The (010) surface of ordered Zr0.5Ti0.5O2 in #11 (film thickness 3.8 Å) was studied in AM05, where its computed direct band gap equals 4.049 eV. When bulk Zr0.5Ti0.5O2 (alloy, Pbcn) is measured, the band gap is 3.65 eV (diffuse reflectance at room temperature).
Within PET-OMat-S (machine-learned potential), InAlGa2 in Pmmm is found to have a V/N of 20.5 Å³ per atom.